Calculated properties

r2SCAN run on MnPt(CN)2 (I-4m2) finished: largest atomic moment = 3.70 μB, magnetisation = 0.00 T, size of the spin polarisation at Fermi level = 0.0 %, lead of parallel spins over the best other order = -184.4 meV per magnetic atom
r2SCAN run on hexagonal Laves phase ScFe2 (P6_3/mmc) finished: largest atomic moment = 2.49 μB, magnetisation = 0.91 T, size of the spin polarisation at Fermi level = 50 %, lead of parallel spins over the best other order = 102 meV per magnetic atom; vs expt.: net moment 0.773 μB/atom (at 4 K, from magnetisation isotherms, on a powder)
r2SCAN run on Sc3NbFe2Si4 (Cm) finished: largest atomic moment = 1.88 μB, magnetisation = 0.00 T, size of the spin polarisation at Fermi level = 0.0 %, lead of parallel spins over the best other order = -71 meV per magnetic atom
r2SCAN run on CrOCl (Pmmn) (remark: the magnetic order is undecided) finished: largest atomic moment = 2.45 μB, magnetisation = 0.71 T, lead of parallel spins over the best other order = 0.0 meV per magnetic atom
r2SCAN run on Fe2CoAl2 (I4/mmm) finished: largest atomic moment = 2.58 μB, magnetisation = 0.84 T, size of the spin polarisation at Fermi level = 52 %, lead of parallel spins over the best other order = 111 meV per magnetic atom
r2SCAN run on Fe5Sn (F-43m) finished: largest atomic moment = 2.99 μB, magnetisation = 1.83 T, size of the spin polarisation at Fermi level = 26 %, lead of parallel spins over the best other order = 119 meV per magnetic atom
r2SCAN run on CuMn7O12 (Imm2) finished: largest atomic moment = 4.28 μB, magnetisation = 0.97 T, size of the spin polarisation at Fermi level = 100 %, lead of parallel spins over the best other order = -12 meV per magnetic atom
r²SCAN+U run on Cs4Ti3F13 (I-4m2) (remark: the magnetic order is undecided) finished: largest atomic moment = 0.71 μB, magnetisation = 0.09 T, lead of parallel spins over the best other order = 0.0 meV per magnetic atom